PET-OMat-S (machine-learned potential) run on Cd₃Y₆Al₂In (Immm) (remark: without LO-TO splitting) finished: top optical phonon = 222 cm⁻¹
HSE06 run on V₂PdSi₂ (Immm), at the lattice parameters of Ti₂PdSi₂ (remark: without LO-TO splitting) finished: top optical phonon = 482 cm⁻¹
MACE-MPA-0 (machine-learned potential) run on PtTe (R3m) (remark: without LO-TO splitting) finished: top optical phonon = 162 cm⁻¹ [measured: PtTe (R-3m): highest zone-centre phonon 185.1 cm⁻¹ (film, Raman)]
PET-OMAD-S+D3(BJ) (machine-learned potential) run on AlZn3GaSe6 (R3m), on the lattice of ScZn3GaSe6 (remark: without LO-TO splitting) finished: top optical phonon = 351 cm⁻¹
r2SCAN run on Mo₂CoB₂ (Immm), (001) in-plane biaxial strain of +0.5% (remark: without LO-TO splitting) finished: top optical phonon = 624 cm⁻¹
MACE-MPA-0 (machine-learned potential) run on CuTiP₂ (P4/nmm) (remark: without LO-TO splitting) finished: top optical phonon = 313 cm⁻¹
PBEsol run on RaMgSbH (P3m1) (remark: without LO-TO splitting) finished: top optical phonon = 974 cm⁻¹
HSE06 run on TiPt₂In (P4/mmm), at the lattice parameters of ScPt₂In (remark: without LO-TO splitting) finished: top optical phonon = 255 cm⁻¹
r2SCAN+D3(BJ) run on Ca2Al2Se5 (P-3m1), +1% biaxial strain in the (0001) plane (remark: without LO-TO splitting) finished: top optical phonon = 471 cm⁻¹
HSE06 run on In₅AlP₄As₂ (P3m1), (0001) in-plane biaxial strain of +0.8% (remark: without LO-TO splitting) finished: top optical phonon = 428 cm⁻¹
PBEsol run on In₄As₃Bi (P-43m) (remark: without LO-TO splitting) finished: top optical phonon = 198 cm⁻¹
r2SCAN run on Co₂AgAl (P3m1), uniaxial strain ε = +2% along [1-100] (remark: without LO-TO splitting) finished: top optical phonon = 327 cm⁻¹
PBEsol run on Mg₂Sc₂Ni (I4/mmm), +2% biaxial strain parallel to (001), zero out-of-plane strain (remark: without LO-TO splitting) finished: top optical phonon = 265 cm⁻¹
PBEsol run on ordered Ge₀.₅Si₀.₅O₂ (I4₁md), uniaxial strain ε = -1% along [110] (remark: without LO-TO splitting) finished: top optical phonon = 883 cm⁻¹
HSE06 run on Mo₂GaC MAX phase (P6₃/mmc), (0001) in-plane biaxial strain of +1% (remark: without LO-TO splitting) finished: top optical phonon = 628 cm⁻¹
PBEsol run on SrInN (P4/nmm) (remark: without LO-TO splitting) finished: top optical phonon = 601 cm⁻¹